r2SCAN+rVV10 gives niobium incorporated on the tin sublattice (NbSn) in TiSnS4 (P2/m, #10) (1-in-4 replacement) a density of states N(E) averaged over approximately EF ± 0.4 eV of 0.192 states/eV per atom.
r2SCAN gives a sheet of WS2 (P63/mmc) (2 layers) an electron affinity χ of 4.0 eV. As measured, WS2 (R3m) has an electron affinity of 3.62 eV (film, 1 layer, inverse photoemission with UPS).
PBEsol gives the (10-10) surface of HfZr2N3 (P-3m1) (11.1 Å film) a WF of 3.8 eV.
MACE-MPA-0 (machine-learned potential) gives a neutral vacant sulfur site (VS) in PdSeS (P2_1/c, #14) (pure-element reservoirs, 24-atom supercell) (remark: doubtful: it relaxed to a cell whose proportions differ from the given one's by over 8%) an energy of formation of 2.1 eV.
LDA gives the In2GaAs3(1 0 0) surface (I-4m2, #119) (6.3 Å thick film) a calculated band gap of 0.2 eV.
vdW-DF-C09 gives an atomically thin sheet of BiVS2Se2 (Pm, #6) (1-layer) (remark: doubtful: it includes the strain energy of another functional's geometry) a formation enthalpy of -0.4 eV/atom.
HSE03 predicts that an atomically thin sheet of Sc2F3Br3 has a calculated widest band gap in the vicinity of the Fermi level of 4.219 eV and a calculated HOMO-LUMO energy gap ΔEHL of 4.219 eV.
WC predicts that the TaNbN2(10-10) surface (P-3m1, #164) (10.0 Å thick film) (remark: doubtful: it includes the strain energy of another functional's geometry) has a surface energy per unit area of 2.5 J/m2.
LDA predicts that LaSc7 (P-6m2, #187) has a density of states N(E) averaged over approximately EF ± 0.4 eV of 1.745 states/eV per atom.
vdW-DF-cx predicts that the (1 0 1) surface of khatyrkite (Al2Cu) (9.4 Å thick film) has a calculated band gap of 0.0 eV. Experiment gives bulk Al2Cu (Al2Cu type, I4/mcm) a band gap of 0 eV (a metal, no gap).
PBEsol gives InGaAlAs3 (P3m1) a volume per atom of 25 Å^3/atom.
PBE gives geikielite (MgTiO3) (R-3) a formation enthalpy of -3.0 eV/atom. Experimentally, it has a formation enthalpy of -1570 kJ/mol (298 K, Kubaschewski's thermochemical tables).
rev-vdW-DF2 predicts that GaS (gallium(II) sulfide) (R-3m, #166) has a volume per atom of 22 Å^3/atom. Measurements on GaS (P63/mmc) find a volume of 21.57 Å³/atom (diffraction).
r2SCAN predicts that the ε-Au3In(1 0 0) surface (4.7 Å thick film) (remark: doubtful: it includes the strain energy of another functional's geometry) has a surface energy per unit area of 0.6 J/m2.
PBE predicts that the Cd3SSe2(1 1 0) surface (Cmc2_1, #36) (8.5 Å thick film) has a VBM depth below vacuum of 5.9 eV.
PBEsol gives the Y3Si2I(11-20) surface (P-3m1, #164) (6.2 Å thick film) a mean distance to the closest neighbouring atom of 2.838 Å, a height difference between the highest and lowest nuclei in the film of 4.417 Å and a shortest interatomic distance d_min of 2.694 Å.
LDA predicts that tin incorporated on the aluminum sublattice (SnAl) (site 5 of 5) in GaAl5N6 (Cm, #8) (x_Sn = 6.67%) has a total spin magnetic moment of the cell of 0.925 μ_B and a largest local magnetic moment (spin contribution) of 0.168 μ_B.
PBE predicts that a neutral K vacancy in perovskite KNiF3 (Pm-3m) (40-atom cell, from the pure elements) has an energy of formation of 4.5 eV.
PBE gives InAlAs2 (Ima2, #46) a lattice parameter along the a axis of 8.415 Å, a lattice constant b of 8.420 Å and a length of lattice vector c of 11.90 Å.
SevenNet-l3i5+D3(BJ) (machine-learned potential) predicts that a neutral phosphorus-on-arsenic antisite defect (PAs) (site 1 of 5) in Ga6PAs5 (P3m1, #156) (pure-element reservoirs, 36-atom supercell) has an energy of formation of -0.2 eV.
rVV10 gives the AlCu(0 0 1) surface (C2/m, #12) (21.6 Å thick film) (remark: doubtful: it includes the strain energy of another functional's geometry) a surface energy per unit area of 1.2 J/m2.
PBEsol gives Mg2Zn2SeTe3 (Pm, #6) a mass density of 4.595 g cm⁻³, a mean distance to the closest neighbouring atom of 2.604 Å, a lattice parameter along the a axis of 7.469 Å, a lattice constant b of 4.326 Å, a length of lattice vector c of 7.585 Å and an angle between the a and c axes of the conventional cell of 109.0 °.
HSE06@PBE predicts that the (11-20) surface of BiSb (bismuth antimonide) (R3m, #160) (11.2 Å thick film) (remark: doubtful: the step to a band edge, which was taken from another method's bands, may not hold here) has a VBM depth below vacuum of 4.4 eV.
PBE gives GaAl4As5 (Imm2) a lattice parameter along the a axis of 4.062 Å, a lattice constant b of 20.30 Å, a length of lattice vector c of 5.739 Å, a mass density of 3.875 g cm⁻³, a mean distance to the closest neighbouring atom of 2.484 Å and a shortest interatomic distance d_min of 2.481 Å.